Calculated properties

Q: What does r2SCAN meta-GGA give for Ni2ZrTe2 (P-4m2) (non-spin-polarized)?
A: The mass density is 7.14 g cm⁻³ and the E_coh is 4.51 eV atom⁻¹.

In the lab, Cu2SiS3 (Cmc21) shows a density of 3.81 g/cm³ (high-temperature form). In the lab, Cu2SiS3 (Cc) shows a band gap of 2.56 eV (powder).
Q: What does HSE06 hybrid DFT give for Cu2SiS3 (Cmc21)?
A: The theoretical lowest direct bandgap is 2.73 eV, the mass density is 3.89 g cm⁻³ and the decomposition energy (negative if stable) is -32 meV per atom.

Q: What does r2SCAN meta-GGA give for KZnSb (P-6m2)?
A: The mass density is 3.97 g cm⁻³, the decomposition energy (negative if stable) is 12 meV per atom and the E_coh is 2.13 eV atom⁻¹.

Experimentally, Cs2NaGdCl6 (Fm-3m) has a density of 3.52 g/cm³.
Q: What does DFT (PBE) give for Cs2NaGdCl6 double perovskite?
A: The mass density is 3.33 g cm⁻³, the decomposition energy (negative if stable) is -17 meV per atom and the E_coh is 3.66 eV atom⁻¹.

Experiment gives MnSe (Fm-3m) a formation enthalpy of -172 kJ/mol.
Q: What does DFT (PBE) give for MnSe (P63/mmc)?
A: The E_f is -0.3 eV atom⁻¹.

Q: What does r2SCAN meta-GGA give for Cu2ZrF10 (P-6m2)?
A: The maximum local moment m_max is 1.16 Bohr magnetons, the magnetisation μ0M is 0.00 T and the magnetic energy difference ΔE = E_other − EFM (lowest-energy other order) is -150 meV per magnetic atom.

Q: What does r2SCAN meta-GGA give for SrCaSi2N4 (P21)?
A: The mean atomic volume is 13 Å³ per atom.

Task: estimate the r2SCAN meta-GGA result for GdCo3NiB4 (Pmn21).
Answer: shear modulus 104 GPa and E-modulus 271 GPa